DFT-HSE06 gives ZrMg$_2$Ga [I4/mmm] a mean atomic volume of 21 A^3/atom.

AM05 gives rutile VO$_2$ (P = 4.5 GPa) a mean atomic volume of 9 A^3/atom. When VO2 (P42/mnm) at ambient pressure is measured, the volume is 9.77 Å³/atom (diffraction).

DFT-HSE06 gives Y$_2$SnTe$_4$ [C2/m] a mean atomic volume of 36 A^3/atom.

r2SCAN+D3(BJ)-ATM predicts that Nb1 O10 P2 Sb1 [P4mm, #99] has a mean atomic volume of 12 A^3/atom.

optPBE-vdW predicts that Cu$_2$Sn$_2$AsBiSb$_2$ [C2] has a mean atomic volume of 29 A^3/atom.

DFT-PBEsol gives Co$_2$RuSi$_2$ [Fmmm] a mean atomic volume of 12 A^3/atom.

DFT-HSE06 gives MgNi2Al [P4/mmm] (+1.5% uniaxial strain along [110]) a mean atomic volume of 13 A^3/atom.

r2SCAN+D3(BJ) predicts that TaPt$_2$SSe$_5$ [P3m1] (ε$_{biax}$ = -1.6% in the (0001) plane) has a mean atomic volume of 21 A^3/atom.

DFT-PBEsol gives BaAlGaB$_2$O$_7$ [R3] (-1.2% [11-20] uniaxial strain) a mean atomic volume of 15 A^3/atom.

optB88-vdW predicts that SrV$_2$O$_6$ [C2/m] (P = 2 GPa) has a mean atomic volume of 13 A^3/atom. Experimentally, SrV2O6 (Pnma) at ambient pressure has a volume of 12.49 Å³/atom (diffraction).

TPSS gives MgMoRuIr [F-43m] a mean atomic volume of 15 A^3/atom.

DFT-PBEsol predicts that SrThBr$_6$ [R-3] (ε$_{biax}$ = -1% in the (0001) plane) has a mean atomic volume of 36 A^3/atom.

DFT-HSE06 gives Si$_3$C [C2/m] (ε$_{biax}$ = +1.5% in the (001) plane) a mean atomic volume of 15 A^3/atom.

rev-vdW-DF2 gives GeSe [Cmcm] a mean atomic volume of 27 A^3/atom. Experiment gives GeSe (Pnma) a volume of 22.57 Å³/atom (diffraction).

DFT-r2SCAN gives AuGaSe$_2$ [P4$_2$/m] (ε$_{biax}$ = +2% in the (110) plane) a mean atomic volume of 31 A^3/atom.

MACE-MPA-0 (machine-learned potential) predicts that VCrPt$_4$ [Pmmm] has a mean atomic volume of 15 A^3/atom.